Computed values

With hybrid DFT (HSE06), we obtain for double perovskite CoLa2O6Pt (remark: doubtful) a hole effective mass (harmonic mean over directions) of 2.422 m_e.
Calculations on a (10-10)-oriented film of Au3Rh2Y3 (approximately 12 Å thick, indexed in the unit cell of the ordered structure) with DFT (PBEsol) yield an a-axis lattice constant of 3.656 angstrom, a b-axis lattice constant of 7.122 angstrom, an avg. NN distance rNN of 2.773 angstrom and a vertical distance between the top and bottom atoms of 10.71 angstrom.
Calculations on the (10-10) surface of Pt5Al (P-62m) (4.1 Å film) with PET-OMat-S (machine-learned potential) yield a surface energy σ of 1.82 J/m2.
With SG4, we obtain for Pb2CdSnTe4 (P2/m) a bulk modulus B0 of 49 GPa.
With MACE-MPA-0 (machine-learned potential), we obtain for monoclinic Bi5Sn2Sr4 (P2/m) (remark: without LO-TO splitting) a highest Γ-point phonon frequency of 126 cm-1.
With HISS, we obtain for Fe2Co5Ge (Pbam) a computed band gap of 0.00 eV.
With DFT (PBEsol), we obtain for neutral antisite Nb on the Mo sublattice in rhombohedral AgAlMo3Nb3 (R3) (cell size N_atoms = 32) a density of electronic states g(E) within roughly 0.4 eV on either side of the Fermi level of 1.074 states/eV per atom.
With hybrid DFT (HSE06), we obtain for a neutral vacancy on the Sc sublattice in cubic CMg2Sc6 (Fm-3m) (cell size N_atoms = 36) a density of electronic states g(E) within roughly 0.4 eV on either side of the Fermi level of 0.670 states/eV per atom.
With DFT (PBEsol), we obtain for a S atom occupying a Se lattice site (next to 2 Sn and 1 V) in a sheet of Se4SnV (12.5% S substitution) a vacuum work function of 5.45 eV.
Calculations on an Ag atom occupying an Ir lattice site in tetragonal Ge2Ir2Sr (I4/mmm) (site fraction 1/10) with AM05 (remark: doubtful: it includes the strain energy of another functional's geometry) yield a substitution energy of 1.51 eV.
Calculations on cubic BaIn3Mn (Pm-3m) with DFT (r2SCAN) yield a density of electronic states g(E) within roughly 0.4 eV on either side of the Fermi level of 0.483 states/eV per atom, a spin polarization near the Fermi level of 17.45 %, a polycrystalline shear modulus in the Voigt-Reuss-Hill approximation of 25.29 GPa, a Hill-averaged Young's modulus of 63.70 GPa, a C11 of 120.9 GPa and a C12 of 5.79 GPa.
With DFT (PBEsol), we obtain for AcCdAsO (P4/nmm) an electron band mass of 0.13 m_e.
With r2SCAN+D3(BJ)-ATM, we obtain for a P atom occupying an O lattice site (4-fold site) in GdFeO3-type LaO3Ti (site fraction 1/24) a density of electronic states g(E) within roughly 0.4 eV on either side of the Fermi level of 0.429 states/eV per atom.
With LDA+U, we obtain for ScInW2O8 (P-3m1) (remark: doubtful) a hole effective mass (harmonic mean over directions) of 1.514 m_e.
Calculations on W substituting for Ti in Ti2GaN (P63/mmc) (1 in 16) with r2SCAN+SOC yield a substitution energy of 2.46 eV.
With DFT (r2SCAN), we obtain for a Sn atom occupying an As lattice site in monoclinic Al6AsN3P2 (Pm) (site fraction 1/4) a computed electronic gap between occupied and empty levels of 0.000 eV.
Calculations on a (100)-oriented surface of orthorhombic GeLaNNi2 (Cmcm) (5.5 Å thick layer) with DFT (PBEsol) yield a surface energy σ of 1.79 J/m2.
Calculations on a Cl atom occupying a F lattice site (next to 2 Li and 2 Mn) in triclinic F5Li2Mn (P-1) (site fraction 1/20) with PBEsol+U yield a net spin magnetisation per cell of 0.000 μ_B and a maximum spin magnetic moment on a single atom of 3.780 μ_B.
With HLE17, we obtain for the (110) surface of Cu2SnS2Se (Cmc21) (5.8 Å film) an ionization potential of 6.55 eV.
With DFT (r2SCAN), we obtain for a (001)-oriented surface of orthorhombic Ga2NiY (Cmcm) (13.1 Å thick layer) a vacuum work function of 4.23 eV.
With r2SCAN+rVV10, we obtain for tetragonal OPtTi3 (I4/mcm) a ΔHf of -1.67 eV atom⁻¹.
With r2SCAN+SOC, we obtain for a Pb atom occupying a Ga lattice site in trigonal Cu2Ga2ScY (P-3m1) (site fraction 1/12) a density of electronic states g(E) within roughly 0.4 eV on either side of the Fermi level of 0.472 states/eV per atom.
Calculations on an isolated sheet of CdHgTe2 with HSEsol yield a computed largest Eg near the Fermi energy of 2.334 eV and a computed electronic gap between occupied and empty levels of 2.334 eV.
With DFT (r2SCAN), we obtain for tetragonal CuO (P4_2/mmc) a density of electronic states g(E) within roughly 0.4 eV on either side of the Fermi level of 0.569 states/eV per atom, a polycrystalline shear modulus in the Voigt-Reuss-Hill approximation of 24.06 GPa, a Hill-averaged Young's modulus of 68.86 GPa, a C11 of 227.9 GPa, a C12 of 88.47 GPa and a C13 of 139.2 GPa. As measured, CuO (C2/c) has a shear modulus of 47 GPa (polycrystal, measured elastic data extrapolated to full density) and a Young's modulus of 125 GPa (polycrystal, measured elastic data extrapolated to full density).
With DFT (r2SCAN), we obtain for a Ti atom occupying a Sn lattice site in delta-AuSn (site fraction 1/16) (remark: doubtful) a substitution energy of 0.42 eV.
Calculations on a (010)-oriented surface of monoclinic Pb6Se5 (C2/m) (12.6 Å thick layer) with HISS yield a computed band gap of 0.51 eV.
With DFT (r2SCAN), we obtain for a (100)-oriented surface of tetragonal CoNiZr4 (I422) (12.7 Å thick layer) a surface energy σ of 1.98 J/m2.
Calculations on Ba2CoGe2O7 (P-421m) with DFT (PBEsol) yield a maximum spin magnetic moment on a single atom of 2.421 μ_B. Experiment gives it an ordered moment of 2.81 μB (for Co, extrapolated to 0 K, by neutron diffraction, on a single crystal).
With DFT (r2SCAN), we obtain for Ac4Cu4O4Se3S (I4mm) a volume of 19.1 A^3/atom.
Calculations on neutral antisite Cd on the I sublattice (3-fold site) in triclinic CdI4S8Sb6 (P-1) (38-atom host supercell, chemical potentials taken from the elemental phases) with hybrid DFT (HSE06) (remark: doubtful: it includes the strain energy of another functional's geometry) yield a formation enthalpy of 2.15 eV.
Calculations on a (100)-oriented film of AgCuW (thickness of about 11 Å, with substitution of the outermost Ag by Au) with BEEF-vdW yield a density of electronic states g(E) within roughly 0.2 eV on either side of the Fermi level of 0.624 states/eV per atom.
Calculations on a (001)-oriented surface of orthorhombic GeRh5Sc6 (Immm) (20.5 Å thick layer) with DFT-LDA yield a vacuum work function of 3.45 eV.